DFT results

Q: What does MACE-MPA-0 (machine-learned potential) give for Se substituting for B (site 1 of 4) in Fe5NiB6 (Amm2) (1 in 18) (remark: doubtful: it relaxed to a cell whose proportions differ from the given one's by over 8%)?
A: The substitution energy is 3.85 eV.

Task: estimate the PBEsol result for the (11-20) surface of HfZrN (P3m1) (4.8 Å film).
Answer: surface energy 2.23 J/m2

Task: estimate the r2SCAN result for BiAg3Rb2CsSb (R3m).
Answer: transverse speed of sound in a polycrystal 1.277 km/s and elastic Debye temperature 129.0 K

Q: What does HSE06 give for a silver-on-gold substitution (10-fold site) in Au5MgAs (P4/mmm) (on 1 of 20 sublattice sites)?
A: The density of states within about 0.4 eV of the Fermi level is 0.316 states/eV per atom.

Q: What does SevenNet-l3i5 (machine-learned potential) give for Pd substituting for Ge (site 2 of 2) in 4H-Ge (P63/mmc) (1 in 32)?
A: The substitution energy is 0.65 eV.

Task: estimate the PBEsol result for a silver-on-platinum substitution in Ni9Pt2Co (P4/mmm) (on 1 of 8 sublattice sites).
Answer: density of states within about 0.4 eV of the Fermi level 1.415 states/eV per atom, spin polarisation near the Fermi level -58.48 %, net spin moment of the cell 32.92 μB and largest spin moment on one atom 1.859 μB

Task: estimate the TM result for a (100)-oriented slab of In2AuPd2 (film thickness ~11 Å, plane indexed on the ordered lattice).
Answer: density of states within about 0.2 eV of the Fermi level 0.368 states/eV per atom

Q: What does SCAN+rVV10 give for CuRu3Ti4 (Fmmm)?
A: The density of states within about 0.4 eV of the Fermi level is 0.560 states/eV per atom.

Task: estimate the LDA result for HAlSO5 (C2/c).
Answer: calculated widest gap near the Fermi level 5.867 eV and calculated gap between filled and empty levels 5.867 eV

Q: What does rVV10 give for the AlIn3Sb4(11-20) surface (P3m1) (film 11.3 angstroms in thickness)?
A: The calculated smallest direct gap is 0.807 eV.

Q: What does SCAN+rVV10 give for C substituting for O (site 3 of 3) in MgLa2TiO6 (P21/c) (1 in 24)?
A: The net spin moment of the cell is 2 μB and the largest spin moment on one atom is 0.740 μB.

Q: What does PBEsol give for a (001) film of BaSnCuSe3 (about 9 Å thick (on the ordered crystal's own axes), with Te for the outermost Se)?
A: The work function is 4.89 eV.

Task: estimate the PBEsol result for AlIrTaLi (F-43m).
Answer: hole mass (harmonic mean over directions) 0.271 m_e, shear modulus (Hill average) 106.1 GPa, Young's modulus (Hill average) 268.4 GPa, elastic constant C11 278.6 GPa and elastic constant C12 146.2 GPa

Q: What does r2SCAN give for Ru5Ti4Si (P4/mmm)?
A: The volume is 14.0 Å³/atom.

Q: What does r2SCAN give for Pt2YGe (Pnma)?
A: The lattice constant a is 7.354 Å, the lattice constant b is 7.053 Å, the lattice constant c is 5.621 Å, the density is 12.57 g/cm³, the mean distance to the nearest neighbour is 2.633 Å and the shortest distance between two atoms is 2.513 Å.

Task: estimate the r2SCAN result for HgAl4Sb4Te (Cm).
Answer: mean electron effective mass 0.10 m_e

Task: estimate the r2SCAN result for a neutral Sr interstitial in Sr2CaPt8Pd (C2/m) (36-atom cell, from the pure elements).
Answer: formation energy 1.65 eV

Q: What does PBEsol give for Ni substituting for Au in LaAuZn2Ge (I4mm) (1 in 5)?
A: The substitution energy is 0.51 eV.

Task: estimate the r2SCAN result for the V2HfP(100) surface (Cmcm) (film 6.7 angstroms in thickness).
Answer: surface energy 2.77 J/m2

Q: What does r2SCAN+rVV10 give for a neutral tin vacancy in SnFeRuZr (F-43m) (32-atom supercell, elemental reference states) (remark: doubtful: the cells may be in different spin or electronic states, so their differences needn't come from the stated change)?
A: The formation energy is 5.78 eV.

Task: estimate the r2SCAN result for a neutral titanium vacancy in ZnTi2Sb3 (P-4m2) (24-atom supercell, elemental reference states).
Answer: formation energy 2.30 eV

Q: What does PBEsol give for the AlGa3SeTe5(010) surface (Cm) (film 6.2 angstroms in thickness)?
A: The electron affinity is 4.30 eV.

Task: estimate the r2SCAN+rVV10 result for a nanosheet of MnCa2I6 (P-31m) (number of layers: 2).
Answer: net magnetic moment 0.56 μB/atom

Task: estimate the BEEF-vdW result for PdFeTi2Sb2 (I-42d).
Answer: mean electron effective mass 1.57 m_e

Task: estimate the r2SCAN result for the Zr4N5(100) surface (I4/m) (film 3.6 angstroms in thickness).
Answer: density of states within about 0.2 eV of the Fermi level 0.181 states/eV per atom

Q: What does r2SCAN give for In4Ag15Au (P4/mmm)?
A: The lattice constant a is 4.172 Å and the lattice constant c is 20.84 Å.

Task: estimate the HSE06 result for a neutral bismuth vacancy in BiZnPd6 (P4/mmm) (calculated in a cell of 32 atoms).
Answer: density of states within about 0.4 eV of the Fermi level 0.606 states/eV per atom

Q: What does AM05 give for the Ga2Zn3Ag2(001) surface (C2/m) (film 13.0 angstroms in thickness) (remark: doubtful: it includes the strain energy of another functional's geometry)?
A: The surface energy is 0.85 J/m2.

Q: What does HSE06 give for Mn substituting for Nb in Zr2Nb3Fe (R-3m) (1 in 12) (remark: doubtful: it relaxed to a cell whose proportions differ from the given one's by over 8%)?
A: The density of states within about 0.4 eV of the Fermi level is 0.763 states/eV per atom, the spin polarisation near the Fermi level is 11.92 %, the net spin moment of the cell is 4.442 μB and the largest spin moment on one atom is 3.740 μB.

Task: estimate the r2SCAN result for the Cd2Cu2Ba2S5(100) surface (C2/m) (film 19.9 angstroms in thickness).
Answer: calculated smallest direct gap 1.498 eV
In experiments on bulk Cd2Cu2Ba2S5 (C2/m), the band gap is 2.21 eV (UV-vis diffuse reflectance).

Task: estimate the r2SCAN result for PdPtSi (Pm).
Answer: lattice constant a 6.344 Å, lattice constant b 3.583 Å and lattice constant c 6.416 Å

Task: estimate the PBEsol result for Pd2Mn12NiFe (Amm2) (remark: doubtful: the cells may be in different spin or electronic states, so their differences needn't come from the stated change).
Answer: net magnetic moment 0.06 μB/atom